Simulation summary

[r²SCAN] rhombohedral Sr4SnO6 (R-3c), Sb-for-Sn substitution (Sb(Sn)), substitution level 1/4: calculated widest DOS gap near the Fermi level EF = 2.834 eV, calculated gap between the highest occupied and lowest unoccupied levels = 0.083 eV
[r²SCAN+D4] tetragonal Mg4GaHg11Te16 (I-42m): calculated widest DOS gap near the Fermi level EF = 0.321 eV, calculated gap between the highest occupied and lowest unoccupied levels = 0.000 eV
[r²SCAN-L] monoclinic Sr2LaInTe4 (P2/m), neutral In vacancy defect (Vac(In)), cell size N_atoms = 32: calculated widest DOS gap near the Fermi level EF = 0.494 eV, calculated gap between the highest occupied and lowest unoccupied levels = 0.000 eV
[mTASK] monoclinic ordered In0.6Ga0.4P0.4As0.6 (Cm), Se-for-P substitution (Se(P)) (next to 2 Ga and 2 In), substitution level 1/6: calculated widest DOS gap near the Fermi level EF = 1.089 eV, calculated gap between the highest occupied and lowest unoccupied levels = 0.000 eV
[revTPSS] cubic TaIrGe (F-43m), Ru-for-Ir substitution (Ru(Ir)), substitution level 1/8: calculated widest DOS gap near the Fermi level EF = 0.789 eV, calculated gap between the highest occupied and lowest unoccupied levels = 0.000 eV [lab value: undoped TaIrGe (cubic half-Heusler (LiAlSi-type), F-43m): band gap = 1.64 eV (ceramic, 300 K, UV-vis diffuse reflectance)]
[r²SCAN] orthorhombic PdF4 (palladium tetrafluoride) (Fdd2), O-for-F substitution (O(F)) (1-fold site), 12.5% O-doped: calculated widest DOS gap near the Fermi level EF = 0.465 eV, calculated gap between the highest occupied and lowest unoccupied levels = 0.465 eV
[HSE] hexagonal Sr7H12Cl2 (P-6), Na-for-Sr substitution (Na(Sr)) (3-fold site), substitution level 1/14: calculated widest DOS gap near the Fermi level EF = 4.733 eV, calculated gap between the highest occupied and lowest unoccupied levels = 0.000 eV, total spin magnetic moment of the cell = 1 Bohr magnetons, largest on-site spin moment = 0.026 Bohr magnetons
[HSE] In3Al3PAs5 (P1), neutral As-on-In antisite (site 2 of 3), 36-atom cell: calculated widest DOS gap near the Fermi level EF = 1.075 eV, calculated gap between the highest occupied and lowest unoccupied levels = 1.075 eV
[HISS] antiferrodistortive strontium titanate, F-for-O substitution (F(O)) (6-fold site), substitution level 1/24 (remark: doubtful): calculated widest DOS gap near the Fermi level EF = 3.863 eV, calculated gap between the highest occupied and lowest unoccupied levels = 0.000 eV, total spin magnetic moment of the cell = 0.500 Bohr magnetons, largest on-site spin moment = 0.055 Bohr magnetons [lab value: undoped SrTiO3 (perovskite, I4/mcm): band gap = 3.26 eV (single crystal, 3 K, optical absorption)]
[HSE] cubic K2NiPbN6O12 (Fm-3), neutral O vacancy defect (Vac(O)), cell size N_atoms = 44: calculated widest DOS gap near the Fermi level EF = 2.201 eV, calculated gap between the highest occupied and lowest unoccupied levels = 2.201 eV, total spin magnetic moment of the cell = 4 Bohr magnetons, largest on-site spin moment = 1.635 Bohr magnetons
[r²SCAN0] tetragonal Cd3Se2Te (I-4m2), neutral Se self-interstitial (Se(i)), cell size N_atoms = 30: calculated widest DOS gap near the Fermi level EF = 2.441 eV, calculated gap between the highest occupied and lowest unoccupied levels = 2.441 eV
[evGW0@r²SCAN] Cs5Nb2S4Cl9 (Immm): calculated widest DOS gap near the Fermi level EF = 3.924 eV, calculated gap between the highest occupied and lowest unoccupied levels = 3.924 eV
[HSE] InGa3P4 (Amm2): calculated widest DOS gap near the Fermi level EF = 1.929 eV, calculated gap between the highest occupied and lowest unoccupied levels = 1.929 eV
[DD-RSH-CAM] rhombohedral Ba2TlNbO6 (R-3): calculated widest DOS gap near the Fermi level EF = 4.588 eV, calculated gap between the highest occupied and lowest unoccupied levels = 4.588 eV
[PBE0] hexagonal BaHSI (P63mc): calculated widest DOS gap near the Fermi level EF = 5.650 eV, calculated gap between the highest occupied and lowest unoccupied levels = 5.650 eV
[HSE] chalcopyrite silver aluminum telluride, P-for-Te substitution (P(Te)), substitution level 1/16: calculated widest DOS gap near the Fermi level EF = 2.023 eV, calculated gap between the highest occupied and lowest unoccupied levels = 0.000 eV [lab value: undoped AgAlTe2 (chalcopyrite, I-42d): band gap = 2.27 eV (direct)]